| Crystal | Space group | System | measured | Method | Theoretical smallest valence-to-conduction band gap at the same k-point [eV] |
|---|---|---|---|---|---|
| Cs2GeCl5Br | I4mm | +0.8% uniaxial strain along [110] | - | PBEsol+D3 | 1.254 |
| Sr2AgCuO4 | C2/m | - | - | DFT-HSE06 | 1.685 |
| SrSe | P63/mmc | on the lattice of SrTe | unstrained SrSe (Fm-3m): smallest direct gap = 4.47 eV (single crystal, optical spectra) | AM05 | 1.955 |
| KLi2P | Pmmn | - | - | HSEsol | 1.692 |
| MgSc2HfN4 | P2/m | +3% uniaxial strain along [100] | - | DFT-HSE06 | 0.664 |
| CsI | P63/mmc | - | CsI (Pm-3m): band gap = 6.2 eV | DFT-HSE06 | 4.814 |
| Ca3Tl3SeS2Cl3 | Cm | +1% uniaxial strain along [100] | - | DFT-HSE06 | 3.541 |
| Ag3VSe4 | P-43m | - | - | DFT-r2SCAN | 0.932 |
| KNbS2 | P-6m2 | - | - | DFT-PBEsol | 1.380 |
| CdZn2STeSe | C2 | - | - | GLLB-SC | 1.692 |
| NaCaAs | F-43m | on the lattice of NaCaP | - | MN15 | 3.652 |
| AgZnInS3 | Cm | - | - | rev-vdW-DF2 | 0.332 |
| CaZnP | C2/m | +1% uniaxial strain along [010] | - | GW (G0W0 from r2SCAN) | 1.493 |
| Mg3BAsO3 | P63/mmc | - | - | LMBJ | 1.954 |
| Cu2ZnHfS4 | I-42m | - | - | DFT-PBEsol | 1.233 |
| CaMg2P2 | P-3m1 | - | - | DD-PBE0 | 3.123 |